DFT results

compound & space group & system & functional & Néel temperature by linear response [K] & lab value \\
\hline
NiO & P-3m1, trigonal & transition: Néel & r2SCAN linear response, Monte Carlo & 454 & NiO (Fm-3m): Néel temperature = 525 K (bulk) \\
FeF3 & Pnma & transition: Néel & r2SCAN linear response, Monte Carlo & 496 & FeF3 (R-3c): Néel temperature = 363.2 K \\
ReMnB & Fmmm & transition: Néel & PBE linear response, Monte Carlo & 597 & - \\
SrFe2S4 & I422, tetragonal & - & r2SCAN linear response, Monte Carlo & 595 & - \\
K2NiCoCl6 & P4/mmm, tetragonal & transition: Néel & r2SCAN+U linear response, Monte Carlo & 267 & - \\
KFeS2 & I-42d, tetragonal & - & r2SCAN linear response, Monte Carlo & 1017 & KFeS2 (C2/c): Néel temperature = 250 K (single crystal, neutron diffraction) \\
(H3O)CoBr3 & R3c, rhombohedral & transition: Néel & r2SCAN linear response, Monte Carlo & 228 & - \\
KMnHO & Cc & transition: Néel & r2SCAN linear response, Monte Carlo & 354 & - \\
NiFeF6 & P4/m & - & r2SCAN linear response, Monte Carlo & 568 & - \\
Li6Mn2O5 & C2, monoclinic & transition: Néel & r2SCAN linear response, Monte Carlo & 308 & - \\
CoCdH3 & Pm-3m, cubic & - & r2SCAN linear response, Monte Carlo & 943 & - \\
CaFeO2 & P-421m & - & r2SCAN linear response, Monte Carlo & 402 & Néel temperature = 420 K \\
LiCuFe2O4 & Pm & - & r2SCAN linear response, Monte Carlo & 680 & - \\
K2CuPtO4 & Cmmm, orthorhombic & - & r2SCAN linear response, Monte Carlo & 165 & - \\
CaCoN & P4/mmm & transition: Néel & r2SCAN linear response, Monte Carlo & 595 & - \\
orthoferrite TbFeO3 & - & - & r2SCAN linear response, Monte Carlo & 615 & Néel temperature = 647 K (orthoferrite) \\
full-Heusler Fe2VSi & - & transition: Néel & r2SCAN linear response, Monte Carlo & 358 & Néel temperature = 42 K (quenched from 1073 K, commensurate order, sample-dependent, neutron diffraction) \\
Sr3Os2Tc2O12 & R32, rhombohedral & transition: Néel & r2SCAN linear response, Monte Carlo & 872 & - \\
rhombohedral LaFeO3 & - & - & r2SCAN linear response, Monte Carlo & 690 & LaFeO3 (orthorhombic distorted perovskite, Pnma): Néel temperature = 738 K (canted antiferromagnet, printed as Curie temperature) \\
cubic perovskite KNiF3 & - & transition: Néel & r2SCAN linear response, Monte Carlo & 294 & Néel temperature = 246 K (perovskite, single crystal) \\
MgNiTc2O6 & R3, rhombohedral & transition: Néel & r2SCAN linear response, Monte Carlo & 421 & - \\
TiTc2O6 & P4_2/mnm, tetragonal & - & r2SCAN linear response, Monte Carlo & 237 & - \\
NiAs-type MnSe & P6_3/mmc, hexagonal & transition: Néel & PBE+U linear response, Monte Carlo & 280 & MnSe (NaCl type, Fm-3m): Néel temperature = 150 K (approximate value) \\
KMn4AsS3 & Amm2, orthorhombic & transition: Néel & r2SCAN linear response, Monte Carlo & 542 & - \\